Formula	Space group	System	Theory	Remark	Result	experiment
BYNO	Fm-3m, no. 225	-	PBE	-	minimum optical phonon frequency ω_min at the Γ point (imaginary modes negative) -87.82 cm-1; average high-frequency dielectric constant 4.801; orientationally averaged refractive index in the long-wavelength limit 2.191; Δn (ne − no) 0.000	-
Ni-Ag compound NiAg	R-3m, no. 166	biaxial ε∥ = +1%, (11-20) plane	r2SCAN	doubtful: it includes the strain energy of another functional's geometry	strain energy per atom 6.605 meV atom⁻¹	-
K4Br3Cl	Im-3m, no. 229	-	r2SCAN+D4	-	computed bandgap 5.01 eV	-
scandium aluminum nitride (ScAlN2)	P3m1, no. 156	under 5 GPa	PBEsol	-	relative change in volume ΔV/V0 -3.115 %	-
Ge2SSe	Pmn2_1, no. 31	-	rev-vdW-DF2	-	volume 22.3 Å3/atom	-
Cu3Al4	C2/m	-	PBE	-	E_f -0.14 eV/atom	-
Ge5Si7	P1, no. 1	constrained to the Sn5Si7 lattice	RPBE	doubtful: the gap is so narrow that the bands may be crossed or inverted	computed min. direct gap 0.061 eV	-
Au-Ni compound AuNi2	Immm, no. 71	-	PBE	doubtful: it includes the strain energy of another functional's geometry	E_f 0.15 eV/atom	-
orthorhombic chromium monoboride	-	biaxial ε∥ = +1.6%, (001) plane	SevenNet-l3i5 (machine-learned potential)	-	volume 8.5 Å3/atom	unstrained CrB (Cmcm): volume = 8.55 Å³/atom (diffraction)
MnNi2Si	Fm-3m	-	PET-OMat-S (machine-learned potential)	-	E_f -0.38 eV/atom	-
cubic SrZrO3	Pm-3m	-	PBE	-	VRH shear modulus G 91.11 GPa; Young's modulus (Voigt–Reuss–Hill average) 227.9 GPa; elastic modulus C11 311.7 GPa; elastic modulus C12 72.69 GPa; elastic modulus C44 75.90 GPa	SrZrO3 (perovskite, Pnma): Young's modulus = 170 GPa
Ni-Ru-Co compound NiRu2Co	P-6m2, no. 187	-	PBE	-	D(E) averaged from about 0.2 eV below to about 0.2 eV above EF 1.032 states/eV per atom; mean Fermi speed 3.558 10⁵ m/s; spin polarisation of the electronic states near the Fermi level 8.21 %; maximum local spin moment 1.121 μB	-